Calculated properties

Experiment gives HfN (Fm-3m) a volume of 11.53 Å³/atom (diffraction). Calculations on rocksalt HfN (Fm3̄m) with revPBE yield a volume of 12 Å³ per atom.
With optB88-vdW, we obtain for BiSbO₂Te₂ (Cmmm) (under 3 GPa pressure) a density of states within about 0.2 eV of the Fermi level of 0.351 states/eV per atom.
Experimentally, SrTiO3 (cubic perovskite, Pm-3m) at ambient pressure has a highest zone-centre phonon of 546 cm⁻¹ (earlier experimental reports). Calculations on cubic SrTiO3 (Pm-3m) (at 4 GPa) with PBEsol (remark: without LO-TO splitting) yield a highest zone-center phonon frequency of 557 cm⁻¹.
Calculations on Ga₃Al₃NAs₅ (Pmm2) with PBE yield a formation energy of -0.3 eV per atom.
Calculations on In₄PAsSb₂ (I4̄) ((001) in-plane biaxial strain of +1.5%) with LDA yield a strain normal to the (001) plane of -1.720 %.
Calculations on Sn₂Ge₂Se₃Te (Pm) with rev-vdW-DF2 (remark: doubtful) yield a mean electron effective mass of 0.28 electron masses.
Calculations on SrCaO₂ (P6̄m2) with PBEsol yield a calculated smallest direct gap of 3.290 eV.
With LDA, we obtain for CoNiSi₄ (C2/m) ((001) in-plane biaxial strain of -1.6%) a calculated band gap of 0.0 eV.
Calculations on In3O4I (P4/mmm) with PBE yield a volume of 18 Å³ per atom.
With LDA, we obtain for HgCd₅Se₂Te₄ (P3m1) a formation energy of -0.4 eV per atom.
Calculations on SiGe₅P₈ (Pm) with PET-OMat-S (machine-learned potential) yield a lowest optical phonon at the zone centre (negative if imaginary) of -136.7 cm⁻¹.
With HSE06, we obtain for a two-dimensional crystal of AlPN₂ (both in-plane lattice constants changed by +0.8%) a calculated smallest direct gap of 3.125 eV.
Calculations on Mn₂PtPd (Pmmm) with MACE-MPA-0 (machine-learned potential) (remark: not the ground state) yield a bulk modulus of 168 GPa.
Calculations on Na₂Sb₄O₁₁ (R3̄c) ((101̄0) in-plane biaxial strain of -1%) with PBEsol yield a volume of 12 Å³ per atom.
Calculations on LuCd₃ (Fm3̄m) (under 3 GPa pressure) with LDA yield a density of states within about 0.2 eV of the Fermi level of 0.330 states/eV per atom and a mean Fermi velocity of 8.533 10⁵ m/s.
Calculations on PdPtGeSi (Pm) with r²SCAN yield a density of states at the Fermi level of 0.249 states/eV per atom.
Calculations on SiGe (P63/mmc) with AM05 yield a volume of 17 Å³ per atom.
Measurements on unstrained Fe5Si3 (D8_8 (Mn5Si3 type), P63/mcm) find a saturation moment per atom of 0.606 μB (0 K). With PBE, we obtain for Fe₅Si₃ (P6₃/mcm) ((0001) in-plane biaxial strain of -3.6%) a net magnetic moment of 0.8 μB per atom.
When Si2N2O (Cmc21) is measured, the formation enthalpy is -925 kJ/mol (sinoite, 298.15 K). Calculations on sinoite (Si₂N₂O) with PBEsol yield a formation energy of -1.8 eV per atom.
With PBE, we obtain for Hf₂SnSiO₈ (I4̄m2) a calculated smallest direct gap of 3.627 eV.
With PBEsol, we obtain for WMoN₂ (P3̄m1) (+3% strain along the [0001] axis, no transverse cell relaxation) a calculated band gap of 0.0 eV.
With LDA, we obtain for GaAl₄P₄As (R3m) a volume of 20 Å³ per atom.
With r2SCAN+D3(BJ), we obtain for Zr₂Sn₂S₇Se (P3m1) (under 2 GPa pressure) a calculated band gap of 0.7 eV.
With PBE, we obtain for PtPdGe₂ (Pmn2₁) (uniaxial strain ε = +2% along [100]) a longest distance from Pd to its first shell of neighbours of 3.033 Å and a mean transverse strain of -0.736 %.
With CHGNet 0.3.0+D3(BJ) (machine-learned potential), we obtain for SnHf3O8 (P3m1) (+0.5% biaxial strain in the (0001) plane) a volume of 30 Å³ per atom.
Calculations on ScCu₂AlO₄ (P3̄m1) with r²SCAN yield a formation energy of -2.4 eV per atom.
With PBE, we obtain for 2H-CuInO₂ (+1.6% equibiaxial strain in (112̄0), other strain components zero) a lowest optical phonon at the zone centre (negative if imaginary) of 41.82 cm⁻¹.
Calculations on WMoO₆ (Imma) (uniaxial strain ε = +3.6% along [001]) with HSE06@PBE yield a calculated band gap of 1.8 eV.
In the lab, unstrained NiF2 (P42/mnm) shows a band gap of 9.0 eV. Calculations on rutile NiF₂ ((001) in-plane biaxial strain of +1.6%) with rSCAN yield a calculated smallest direct gap of 3.255 eV.
With PBE, we obtain for Fe2Co2N (P4/mmm) (-1.2% biaxial strain in the (001) plane) a net magnetic moment of 1.5 μB per atom.
Calculations on Ta₂SSe₃ (Cm) with LDA (remark: doubtful: it includes the strain energy of another functional's geometry) yield a formation energy of -0.9 eV per atom.
Calculations on SrSnO₃ (Pm3̄m) (with the lattice vectors of BaSnO₃) with PET-OMAD-S (machine-learned potential) yield a longitudinal speed of sound in a polycrystal of 6.157 km/s, a transverse speed of sound in a polycrystal of 3.670 km/s and an elastic Debye temperature of 501.3 K.